First-principles data

With HSE06@PBE, we obtain for hexagonal WO3 [P6/mmm] (+4.5% shear strain between [11-20] and [1-100]) a calculated min. direct gap of 2.796 eV. When unstrained WO3 (P21/c) is measured, the smallest direct gap is 3.5 eV (direct optical gap, photoelectrochemical). Calculations on ordered Ge2.5Si0.5N4 [Pm] (-3.6% biaxial strain in the (001) plane) with hybrid DFT (HSE06) yield a calculated min. direct gap of 4.222 eV. With DFT (LDA), we obtain for ordered Ge0.75Si0.25 [Pmn2_1] (+1.5% uniaxial strain along [001], other dimensions held) (remark: doubtful: the gap is so narrow that the bands may be crossed or inverted) a calculated min. direct gap of 0.061 eV. Calculations on NbAlTe4 [I222] (+6.75% shear strain between [010] and [001]) with B3PW91 yield a calculated min. direct gap of 1.582 eV. With HSE06@PBE, we obtain for Cd3Na2Te4 [P-43m] (at 1 GPa) a calculated min. direct gap of 1.754 eV. With PBE0@PBE, we obtain for a 2D sheet of ordered GaSe0.5S0.5 a calculated min. direct gap of 3.258 eV. Calculations on Bi2LiKO6 [R32] (-3% uniaxial strain along [1-100], other dimensions held) with DFT (LDA) (remark: doubtful: the gap is so narrow that the bands may be crossed or inverted) yield a calculated min. direct gap of 0.171 eV. Calculations on ordered Hf0.25Ti0.75O2 [P2/m] with GW (G0W0@PBE) yield a calculated min. direct gap of 3.603 eV. With HSEsol, we obtain for ZrSi3O8 [C2/m] a calculated min. direct gap of 4.727 eV. With DFT (LDA), we obtain for Hf3TiO8 [I-42m] a calculated min. direct gap of 3.554 eV. Calculations on ordered Ti0.5Hf0.5O2 [Cmmm] (+1.6% biaxial strain in the (001) plane, other dimensions held) with hybrid DFT (HSE06) yield a calculated min. direct gap of 3.787 eV. With HSE06@PBE, we obtain for gamma-AlH3 a calculated min. direct gap of 4.446 eV. Experiment gives AlH3 (R-3c) an optical gap of 3.72 eV (powder, UV-vis diffuse reflectance absorption edge). Calculations on ZrGe3O8 [C222] with DFT-PBEsol yield a calculated min. direct gap of 2.590 eV. Calculations on Al2Ga2PAs3 [P-4m2] (+0.5% biaxial strain in the (001) plane) with optB88-vdW yield a calculated min. direct gap of 1.159 eV. Calculations on TiAsCl [P3m1] (+0.5% biaxial strain in the (0001) plane) with PBEsol0 yield a calculated min. direct gap of 2.315 eV. With PBE0, we obtain for TiO2 [Fd-3m] a calculated min. direct gap of 5.728 eV. When TiO2 (anatase, I41/amd) is measured, the smallest direct gap is 3.5 eV. Calculations on wurtzite InN (at 3 GPa) with HSE06+SOC yield a calculated min. direct gap of 0.647 eV. As measured, InN (P63mc) at ambient pressure has a band gap of 0.7 eV (photoluminescence). Calculations on AlInO3 [P6_3/mmc] with PBE0 yield a calculated min. direct gap of 5.084 eV. Calculations on SnGe3HfSiN8 [Pm] (+0.75% uniaxial strain along [100]) with PBE0@PBE yield a calculated min. direct gap of 3.482 eV. With WC, we obtain for K2SiF6 [Fm-3m] a calculated min. direct gap of 8.145 eV. Experimentally, it has an optical gap of 9.6 eV (powder, 7.3 K, exciton peak in synchrotron VUV luminescence excitation spectrum). Calculations on AuCsSe [Cmcm] with PBE0@PBE yield a calculated min. direct gap of 3.508 eV. Calculations on SrHI [P4/nmm] with HSE06@PBE yield a calculated min. direct gap of 4.136 eV. With HSE06@PBE, we obtain for ZrHfN2F2 [P-4m2] (+3% uniaxial strain along [110], other dimensions held) a calculated min. direct gap of 5.036 eV. With DFT (LDA), we obtain for 4H-SiC (started as P63mc (form 1)) a calculated min. direct gap of 3.297 eV. In the lab, SiC (3C, F-43m) shows a smallest direct gap of 6.0 eV (298 K). With HSE06@PBE, we obtain for P2O3 [Fd-3m] a calculated min. direct gap of 5.526 eV. Calculations on thortveitite-type In2Ge2O7 with DFT-PBE yield a calculated min. direct gap of 2.092 eV. In the lab, In2Ge2O7 (C2/m) shows a band gap of 4.43 eV. With HSE06@PBE, we obtain for Zn5MgO6 [Cm] (-2% uniaxial strain along [100]) a calculated min. direct gap of 2.942 eV. Calculations on ZnSn2MgO4 [P4mm] with r2SCAN+D3(BJ) yield a calculated min. direct gap of 1.707 eV. Calculations on MgZnSnO4 [Imma] (at 6 GPa) with DFT (LDA) yield a calculated min. direct gap of 1.595 eV. With DFT (r2SCAN), we obtain for SnGe3Si8 [P3m1] (remark: doubtful: the gap is so narrow that the bands may be crossed or inverted) a calculated min. direct gap of 0.250 eV. With r2SCAN+D4, we obtain for orthorhombic SiS2 (+1.6% biaxial strain in the (001) plane) a calculated min. direct gap of 3.559 eV. With DFT-PBEsol, we obtain for GeSiO4 [C2] (at 4 GPa) a calculated min. direct gap of 4.173 eV.